CsTbS2 (P63/mmc): calculated and measured properties

### Lattice constant c
| source | value | notes |
|---|---|---|
| DFT (PBEsol) | 15.8 Å | calculated |
| measured | 15.989 Å | - |

### Lattice constant a
| source | value | notes |
|---|---|---|
| DFT (PBEsol) | 4.054 Å | calculated |
| measured | 4.102 Å | - |